Calculated properties

Compound & Symmetry & System & Functional & Remark & Result & measured \\
\hline
monoclinic Al3 Ga1 Mg2 O8 & Cm, No. 8 & -1.2% uniaxial strain parallel to [010] & MACE-MPA-0+D3(BJ) (machine-learned potential) & - & mean atomic volume 10.1 Å3/atom & - \\
akimotoite (magnesium metasilicate) & - & - & PBE & - & calculated Eg 5.74 eV & MgSiO3 (enstatite, Pbca): band gap 8.8 eV (300 K, normal-incidence specular reflectance) \\
Fe3CoPtNi & P4mm & - & PBEsol & - & D(E) averaged from about 0.2 eV below to about 0.2 eV above EF 0.965 states/eV per atom; degree of spin polarisation around EF -63.44 %; maximum site-projected spin moment 2.758 μB & - \\
orthorhombic Mg1 Mn1 O4 Pd1 & Imma, No. 74 & - & PBE+U & - & enthalpy of formation -1.89 eV per atom & - \\
tetragonal O8 Ti3 V1 & P-4m2, No. 115 & +0.8% uniaxial strain parallel to [001] & PBE & - & a 3.779 angstrom; c lattice constant 9.708 angstrom; volumetric mass density 3.864 g/cm³; average distance from each atom to its closest neighbor 1.936 angstrom; shortest bond length from Ti to its first coordination sphere 1.939 angstrom; longest Ti–neighbour distance in the first coordination sphere 2.031 angstrom & - \\
alpha-cristobalite SiO2 & P41212 & - & PBE+D3(BJ) & - & calculated minimum vertical band gap 5.761 eV & SiO2 (P42/mnm): optical gap 8.75 eV (single crystal, 290 K, optical absorption threshold) \\
trigonal C6 Hf1 Nb1 Ta4 & P3m1, No. 156 & - & PBEsol & - & enthalpy of formation -0.74 eV per atom & - \\
tetragonal ScOCl (scandium oxide chloride) & P4/nmm, No. 129 & - & PBE & - & volumetric mass density 2.943 g/cm³; average distance from each atom to its closest neighbor 2.365 angstrom; a 3.569 angstrom; average nearest-neighbor distance at the 4-coordinate Sc site 2.078 angstrom & - \\
hexagonal As1 B3 N2 & P63/mmc, No. 194 & - & rVV10 & - & wavenumber of the lowest-lying optical phonon at the Brillouin zone centre (negative if imaginary) -413.0 cm-1 & - \\
La3TaO7 & Cmmm & - & PBE & - & a 7.737 angstrom; lattice constant b 11.16 angstrom; c lattice constant 3.967 angstrom; volumetric mass density 6.876 g/cm³; average distance from each atom to its closest neighbor 2.174 angstrom; shortest bond length from Ta to its first coordination sphere 1.984 angstrom & - \\
rhombohedral Ga7 P1 Sb6 & R3m, No. 160 & - & r²SCAN & - & mean atomic volume 27.6 Å3/atom & - \\
cubic Cd1 Mg3 O4 & Pm-3m, No. 221 & at 4.5 gigapascals & LDA & - & calculated minimum vertical band gap 3.282 eV & - \\
trigonal Ga5 Ge1 Pb2 & P3m1, No. 156 & - & r²SCAN & - & D(E) averaged from about 0.2 eV below to about 0.2 eV above EF 0.398 states/eV per atom & - \\
BaSrHf2O6 & P4/mmm & -1% biaxial strain in the (001) plane & revTPSS & - & calculated minimum vertical band gap 3.933 eV & - \\
rhombohedral Mg4 Mn1 O5 & R-3m, No. 166 & +1.6% uniaxial strain parallel to [0001] & rigid-ion Morse (force field) & - & energy difference ΔE with respect to the unstrained lattice 1.906 meV per atom; σ (uniaxial, tension positive) 3.954 GPa & - \\
wurtzite GaN & P63mc & - & CHGNet 0.3.0 (machine-learned potential) & - & mean atomic volume 11.7 Å3/atom & volume 11.52 Å³/atom (diffraction) \\
Si2SnGe & P31m & -2% biaxial strain in the (0001) plane & PBE0 & - & calculated minimum vertical band gap 1.863 eV & - \\
rock-salt sodium fluoride & Fm-3m, No. 225 & - & r²SCAN & - & calculated minimum vertical band gap 7.366 eV & band gap 11.5 eV (approximate) \\
rhombohedral MgSiN2 (magnesium silicon nitride) & R3m, No. 160 & - & PBE+D4 & - & calculated Eg 1.57 eV & MgSiN2 (Pna21): band gap 5.6 eV (X-ray emission and absorption) \\
rhombohedral S1 Sb2 Te2 & R3m, No. 160 & biaxial ε∥ = -0.5%, (0001) plane & PBE+D3(BJ) & without LO-TO splitting & ω_max(Γ) 213 cm-1 & - \\
SrPbTi2O6 & P4/mmm & - & PBE & - & mean atomic volume 12.4 Å3/atom & - \\
tetragonal lead titanium oxide & - & - & r2SCAN+rVV10 & - & mean atomic volume 12.5 Å3/atom & volume 12.62 Å³/atom (298 K, diffraction) \\
tetragonal C2 Ta1 V1 & P4/mmm, No. 123 & - & PW91 & - & D(E) averaged from about 0.2 eV below to about 0.2 eV above EF 0.512 states/eV per atom; Fermi velocity averaged over the Fermi surface 5.147 10⁵ m/s; arithmetic mean of the Voigt and Reuss shear moduli 218.4 GPa; VRH-averaged elastic modulus E 531.5 GPa; elastic stiffness c11 602.8 GPa; elastic stiffness c12 213.6 GPa & - \\
2H-copper(I) aluminate & - & biaxially strained by +2.4% in the (0001) plane, cell otherwise fixed & PBEsol+D3 & - & calculated minimum vertical band gap 2.574 eV & - \\